Calculated properties

We ran r2SCAN on CaPt3Ge [P4mm] and found that its shear modulus is 53 GPa and its Young's modulus is 141 GPa.
When Cu6ZnGe [P-6m2] is calculated with r2SCAN, the shear modulus is 48 GPa and the Young's modulus is 129 GPa.
We ran r2SCAN+rVV10 on Ce2Ni2Zn [No. 71] and found that its shear modulus is 19 GPa and its Young's modulus is 52 GPa.
We ran r2SCAN+U on RbBa2Cr2F11 [I4/mmm] and found that its shear modulus is 15 GPa and its Young's modulus is 40 GPa.
We ran r2SCAN+rVV10 on MnPt2Se6 [No. 12] and found that its shear modulus is 25 GPa and its Young's modulus is 62 GPa.
When Ta4Nb4Ru [No. 139] is calculated with r2SCAN, the shear modulus is 52 GPa and the Young's modulus is 143 GPa.
When Zr3GeO8 [No. 121] is calculated with r2SCAN, the shear modulus is 64 GPa and the Young's modulus is 175 GPa.
When RhPt3 [I4/mmm] is calculated with r2SCAN, the shear modulus is 91 GPa and the Young's modulus is 243 GPa. In the lab, RhPt3 (alloy, Fm-3m) shows a Young's modulus of 201.3 GPa (compiled from Darling).
When ZrMoO4 [I41/amd] is calculated with r2SCAN+U, the shear modulus is 141 GPa and the Young's modulus is 360 GPa.
When La3Ni3Bi [P63/m] is calculated with r2SCAN+rVV10, the shear modulus is 24 GPa and the Young's modulus is 62 GPa.
We ran r2SCAN on Ca3Ga3Si2 [No. 63] and found that its shear modulus is 27 GPa and its Young's modulus is 68 GPa.
We ran r2SCAN+rVV10 on Ni3Sn-type Ti3In and found that its shear modulus is 51 GPa and its Young's modulus is 133 GPa.
When Na2Rh12Si7 [No. 174] is calculated with r2SCAN, the shear modulus is 68 GPa and the Young's modulus is 182 GPa.
We ran r2SCAN on KCePd6Se8 [No. 200] and found that its shear modulus is 26 GPa and its Young's modulus is 70 GPa.
We ran r2SCAN+rVV10 on Ba3In4Bi4 [C2/m] and found that its shear modulus is 21 GPa and its Young's modulus is 53 GPa.
When VCo [Pm-3m] is calculated with r2SCAN, the shear modulus is 106 GPa and the Young's modulus is 271 GPa.